Calculated properties

[r²SCAN] intermetallic Be2Nb (space group P6/mmm): mass density = 5.287 g/cc, avg. NN distance r_NN = 2.269 angstrom, a-axis lattice constant = 3.650 angstrom, lattice parameter c = 3.019 angstrom, average nearest-neighbor distance at the 12-coordinate Nb site = 2.592 angstrom [measured: Be2Nb (Fd-3m): density 5.279 g/cm³ (X-ray density)]
[MACE-MPA-0 (machine-learned potential)] strontium tin sulfide SrSn2S3 (space group C2/m): atomic volume = 26.2 Å3/atom
[GGA-PBEsol] InScO3 (space group R32): C13 = 120.4 GPa, C33 = 234.7 GPa, C44 = 69.77 GPa, isotropic Poisson ratio (VRH) = 0.326, polycrystalline longitudinal elastic wave velocity v_l = 6.903 km s⁻¹, polycrystalline transverse sound velocity = 3.510 km s⁻¹
[SevenNet-l3i5 (machine-learned potential)] tantalum manganese silicide Ta2Mn3Si (space group R-3m): atomic volume = 13.2 Å3/atom
[GGA-PBEsol] NbHf2C2N (space group I4mm): mass density = 11.68 g/cc, avg. NN distance r_NN = 2.245 angstrom, a-axis lattice constant = 3.188 angstrom, lattice parameter c = 13.65 angstrom, average nearest-neighbor distance at the 6-coordinate Nb site = 2.260 angstrom
[HSE] tellurium(VI) oxide (space group R-3c), -1.6% uniaxial strain along [0001]: theoretical band gap E_g = 3.02 eV [measured: unstrained TeO3 (VF3-type rhombohedral (phase I, beta-TeO3), R-3c): band gap 3.25 eV (powder)]
[GGA-PBEsol] cesium rubidium selenide CsRb3Se2 (space group P-4m2): θ_D from elastic constants = 127.8 K
[GGA-PBEsol] YTiPt4Al2 (space group P-6m2): heat of formation = -1.05 eV atom⁻¹